Calculated properties

According to HSEsol, a 2D sheet of PbCl2 has a conduction band minimum below the vacuum level of 4.04 eV.
At the DFT (PBEsol) level, ordered MgSn0.5Ge0.5N2 in Pc shows a conduction-band effective mass of 0.18 m₀.
According to revTPSS, InAlCTe(11-20) in R3m (film thickness 7.7 Å) has an ionization energy of 4.89 eV.
At the DFT-LDA level, a neutral niobium self-interstitial (Nb_i) in BaTaNb2O6 in Amm2 (30-atom supercell, elemental reference states) shows an E_f of 1.78 eV.
According to DFT (PBE), Al4AsP2Sb in Pmm2 has a hole conductivity effective mass (directional harmonic mean) of 0.374 m₀, a shear modulus (VRH average) of 39.63 GPa, a VRH-averaged elastic modulus E of 99.66 GPa, a highest zone-center phonon frequency of the computed cell of 387.9 cm-1 and an excess enthalpy over a mechanical mixture of Pmm2 Al4As3Sb and Pmm2 Al4P3Sb of 8.444 meV atom⁻¹.
At the DFT (PBEsol) level, cadmium-site antimony (Sb_Cd) (site 6 of 6) in Cd3SSe2 in P3m1 (1 in every 18 substituted) shows a unit-cell parameter a of 4.249 Å, a cell length c of 21.07 Å, an average bond length at the dopant site (4 nearest neighbors) of 2.809 Å and a ΔV_atom/V_atom of 1.372 %.
According to DFT (PBEsol), a film with its surfaces parallel to the (11-20) planes of ordered Cd0.5Zn0.5Te (thickness ≈ 9 Å, indexed as {110} in the underlying cubic cell, S substituted for the outermost Te) has a computed smallest direct gap of 1.387 eV.
At the PET-MAD-S 1.6+D3(BJ) (machine-learned potential) level, a 2D sheet of BiSbS3 in Pnma (2-layer stack) shows a cleavage energy of 0.54 J/m².
At the r2SCAN meta-GGA level, α-PbO2-type SnO2 in Pbcn shows a unit-cell parameter a of 4.739 Å, a b of 5.753 Å, a cell length c of 5.248 Å, a calculated density of 6.996 g/cc, an average nearest-neighbor distance of 2.038 Å and a shortest interatomic distance d_min of 2.038 Å. In experiments on it, a = 4.714, b = 5.727, c = 5.214 Å (powder, X-ray diffraction, on the paper's own axes). In experiments on SnO2 (tetragonal, P42/mnm), the density is 7 g/cm³.
According to SevenNet-0 (machine-learned potential), ordered Ga0.5Al0.5Sb in R3m has a volume per atom of 30.2 Å^3/atom.
At the PW91 level, TaW2 in Fmmm shows a density of states within about 0.2 eV of the Fermi energy of 0.450 states/eV per atom and a mean carrier speed at the Fermi energy of 7.590 10⁵ m/s.
According to SevenNet-0 (machine-learned potential), CaRh2O4 in Fd-3m has a stiffness matrix element C11 of 148.4 GPa, a stiffness matrix element C12 of 155.0 GPa, a stiffness matrix element C44 of 45.01 GPa and a highest zone-center phonon frequency of the computed cell of 586.8 cm-1.
At the MS2 level, neutral antisite niobium on the strontium sublattice (Nb_Sr) in Sr2RuNbO6 in I4/m (periodic cell with 30 atoms) shows a density of states within about 0.4 eV of the Fermi energy of 0.145 states/eV per atom, a degree of spin polarisation around EF of 15.35 %, a net spin magnetization integrated over the cell of 0.570 Bohr magnetons and a largest local spin magnetic moment μ_spin of 0.306 Bohr magnetons.
At the r2SCAN meta-GGA level, a neutral aluminum vacancy (V_Al) in D0c Pt3Al (periodic cell with 32 atoms) shows an average outward breathing displacement of the defect's nearest neighbours of -0.021 Å and a maximum host-atom displacement of 0.051 Å.
According to DFT-LDA, ScGaAl2P4(1 1 0) in P4/mmm (film thickness 7.7 Å) has a WF of 4.91 eV.
At the r2SCAN meta-GGA level, SrAgNiAs2 in I-4m2 shows a density of states within about 0.2 eV of the Fermi energy of 0.346 states/eV per atom.